Simulation summary

HSE06@PBE predicts that hexagonal CdS has a calculated E_gap of 2.12 eV. As measured, CdS (P63mc) has a band gap of 2.42 eV (hexagonal).
LDA predicts that rock-salt BaSe (Fm3̄m, cubic) has a calculated E_gap of 1.79 eV. In experiments on it, the band gap is 3.42 eV (NaCl type, single crystal, 2 K, indirect, X conduction band to Gamma valence band).
PET-MAD-S 1.6 (machine-learned potential) predicts that anatase TiO2 (I41/amd) has an average lattice thermal conductivity at 300 K of 8.614 W/(m K), a lattice thermal conductivity perpendicular to the c axis at 300 K of 10.54 W/(m K), a κL along the c axis at 300 K of 4.757 W/(m K) and an average lattice thermal conductivity of the isotopically pure crystal at 300 K of 8.639 W/(m K). In the lab, TiO2 (I41/amd) shows a thermal conductivity of 13.9 W/(m K) (film, 345 nm, in the basal plane, 295 K, beam-offset time-domain thermoreflectance) and a thermal conductivity of 4.3 W/(m K) (film, 345 nm, along c, 295 K, time-domain thermoreflectance). In the lab, TiO2 (anatase, I41/amd) shows a thermal conductivity of 5.7 W/(m K) (300 nm polycrystalline sputtered film, through-thickness, electrical conductivity below 3 S/m, pulsed light heating thermoreflectance).
GW (G0W0@PBE) predicts that ZnO (F-43m) (-2% uniaxial strain along [001]) has a calculated E_gap of 1.77 eV. Experiment gives unstrained ZnO (zinc blende, F-43m) a band gap of 3.27 eV.
PBEsol gives hcp Mg (P6₃/mmc, hexagonal) ((101̄0) plane strained biaxially by +1.5%) a N(E) within ~0.2 eV of EF of 0.424 states/eV per atom, a direction-averaged Drude plasma frequency of 7.799 eV, an orientationally averaged ρλ figure of merit of 9.387 10⁻¹⁶ Ω m² and a mean biaxial stress (tension positive) of 0.528 GPa.
PBE+D4 predicts that zinc-blende AlAs (F4̄3m, cubic) ((110) plane strained biaxially by -2.4%) has a reciprocal of the direction-averaged inverse hole effective mass of 0.255 m₀, an elastic strain energy of 12.65 meV per atom and a mean biaxial stress (tension positive) of -3.713 GPa.
LDA gives ordered Sc₀.₅In₀.₅N (R3̄m, rhombohedral) a reciprocal of the direction-averaged inverse hole effective mass of 0.405 m₀.
HSE06@PBE gives scheelite-type CaMoO₄ (I4₁/a, tetragonal) a calculated direct gap Eg,dir of 5.216 eV. In experiments on it, the band gap is 4.5 eV (tetragonal scheelite, single crystal, optical absorption).
bond-order (force field) predicts that zinc-blende ZnTe has a volume of 27.4 Å^3/atom. When it is measured, the volume is 28.08 Å³/atom (diffraction).
optB86b-vdW predicts that Li (Fm-3m) (+2.4% biaxial strain in the (110) plane) has a volume of 21.2 Å^3/atom. Experiment gives unstrained Li (Fm-3m) a volume of 21.35 Å³/atom (diffraction).
MACE-MPA-0 (machine-learned potential) predicts that HfZr₂CN₂ (I4mm, tetragonal) (remark: without LO-TO splitting) has a highest-frequency Γ mode without LO–TO splitting of 512 1/cm.
r2SCAN gives TiWC (R3m, rhombohedral) a unit-cell parameter a of 3.009 Å, a lattice constant c of 14.48 Å, a mass density of 10.69 g/cm³ and a mean NN distance of 2.105 Å.
PBEsol gives rock-salt SrS (Fm3̄m, cubic) ((001) plane strained biaxially by +0.75%) an isotropic Poisson ratio (VRH) of 0.226, an aggregate compressional wave velocity VP of 5.084 km s⁻¹, an isotropic aggregate VS of 3.024 km s⁻¹ and a ΘD (elastic) of 332.6 K.
LDA gives NaAlSi (P4/nmm, tetragonal) (under an applied pressure of 6 GPa) a volume of 17.9 Å^3/atom. In the lab, NaAlSi (P4/nmm) at ambient pressure shows a volume of 21.03 Å³/atom (diffraction).
HSE06@PBE gives wurtzite BN ((101̄0) plane strained biaxially by -2.4%) a calculated direct gap Eg,dir of 9.648 eV. In experiments on BN (hexagonal layered, P63/mmc), the smallest direct gap is 6.36 eV (film, 300 K, photocurrent excitation spectroscopy).
revPBE gives γ-CuTi-type TiAg ((001) plane strained biaxially by +3%) (remark: doubtful) an average electron speed at the Fermi level of 3.047 10⁵ m/s and an elastic strain energy of 12.21 meV per atom.
PBEsol predicts that TiTaNb₂ (P4mm, tetragonal) has an in-plane ρλ product of 4.535 10⁻¹⁶ Ω m² and an out-of-plane (c-axis) ρλ product of 5.417 10⁻¹⁶ Ω m².
PBEsol predicts that HfTiC2 (P4/mmm) has a bulk elastic modulus of 255 GPa.
r2SCAN predicts that NiAs-type SnCu (under an applied pressure of 4 GPa) has a N(E) within ~0.2 eV of EF of 0.283 states/eV per atom, an average electron speed at the Fermi level of 11.92 10⁵ m/s, a direction-averaged Drude plasma frequency of 8.357 eV, a bare in-plane plasma frequency ωp,ab of 8.678 eV, a ħω_p,c of 7.674 eV and an orientationally averaged ρλ figure of merit of 9.094 10⁻¹⁶ Ω m².
PBEsol gives Hf2ZrC2N (I4mm) a formation energy from the elements of -1.36 eV atom⁻¹.
optB86b-vdW gives Mo₂RhAl₅ (P4/mmm, tetragonal) a volume of 14.9 Å^3/atom.
CHGNet 0.3.0 (machine-learned potential) predicts that B2 IrAl (Pm-3m) has a volume of 13.7 Å^3/atom.
PBEsol gives HfPtSi (F4̄3m, cubic) (+2.4% biaxial strain in (001), no Poisson relaxation) a reciprocal of the direction-averaged inverse hole effective mass of 0.396 m₀, an elastic strain energy of 23.43 meV per atom and a mean biaxial stress (tension positive) of 8.216 GPa.
PBEsol gives KLaS2 (R-3m) (+3% biaxial strain in the (0001) plane) (remark: without LO-TO splitting) a highest-frequency Γ mode without LO–TO splitting of 226 1/cm.
r2SCAN predicts that TiSiC₂ (P3m1, trigonal) (+1.5% [112̄0] uniaxial strain) has an elastic strain energy of 2.111 meV per atom and a uniaxial normal stress (compression negative) of 3.955 GPa.
PET-OMAD-S (machine-learned potential) predicts that NiAs-type PtSn (P6₃/mmc, hexagonal) (remark: without LO-TO splitting) has a highest-frequency Γ mode without LO–TO splitting of 187 1/cm.
PBEsol gives NbAl2Ir (P4/mmm) an orientationally averaged ρλ figure of merit of 11.11 10⁻¹⁶ Ω m², an in-plane ρλ product of 9.054 10⁻¹⁶ Ω m², an out-of-plane (c-axis) ρλ product of 20.31 10⁻¹⁶ Ω m², an isotropic Poisson ratio (VRH) of 0.327, an aggregate compressional wave velocity VP of 5.587 km s⁻¹ and an isotropic aggregate VS of 2.833 km s⁻¹.
PBEsol predicts that ScGaAl₂N₄ (P4̄2m, tetragonal) ((001) plane strained biaxially by +3.6%) has an isotropic aggregate VS of 4.264 km s⁻¹ and a ΘD (elastic) of 622.8 K.
HSE06 gives LiInSi (F-43m) a calculated direct gap Eg,dir of 1.132 eV.
LDA gives L10 PtZn (P4/mmm, tetragonal) an in-plane ρλ product of 12.49 10⁻¹⁶ Ω m² and an out-of-plane (c-axis) ρλ product of 7.592 10⁻¹⁶ Ω m².
PBEsol gives Ca₃Ga₃Sn₂GeH₃ (R3, rhombohedral) (remark: doubtful) a static dielectric constant ε0 of 26.6.
PBEsol predicts that α-Ge (under an applied pressure of 4 GPa) has a volume of 21.6 Å^3/atom. Experiment gives Ge (Fd-3m) at ambient pressure a volume of 22.64 Å³/atom (298 K, diffraction).